Computed values

1. PbSb₂Se₂Te₂, sheet: r2SCAN (remark: doubtful) ionization energy 5.69 eV
2. W2MoS6, sheet, -1% biaxial strain in its plane: PBEsol directionally averaged hole effective mass (harmonic mean) 0.488 m₀, energy difference ΔE with respect to the unstrained lattice 3.593 meV/atom, avg. in-plane σ_2D (tension > 0) -1.890 N/m
3. Zr₂Ca₃O₇ (I4/mmm), on the lattice of Sr3Zr2O7: PBE mean nearest-neighbour distance 2.196 Å, average distance from the Ca site to its first coordination shell 2.871 Å
4. wurtzite cadmium selenide (P6₃mc): MACE-MPA-0 (machine-learned potential) heat of formation -0.64 eV atom⁻¹; vs observed: formation enthalpy -146.8 kJ/mol (α, 298.15 K, Knudsen/torsion effusion)
5. c-boron phosphide, -4.5% biaxial strain in the (111) plane: PBEsol (remark: without LO-TO splitting) highest phonon wavenumber at q = 0 (without LO–TO splitting) 891 cm⁻¹; vs observed: unstrained BP (zinc blende, F-43m): highest zone-centre phonon 794 cm⁻¹ (300 K, Raman scattering)
6. monoclinic zirconia: PET-OMat-S (machine-learned potential) volume per atom 12.0 A^3/atom; vs observed: volume 11.74 Å³/atom (diffraction)
7. Ge2NBr (Pmn21), on the lattice of Ge2NCl: GLLB-SC conduction-band effective mass 0.30 m₀
8. V₂Hf₃N₅ (R3̄m), +2% uniaxial strain along [0001]: PBE (remark: doubtful) density of electronic states g(E) within roughly 0.2 eV on either side of the Fermi level 0.588 states/eV per atom, maximum local spin moment 0.000 μ_B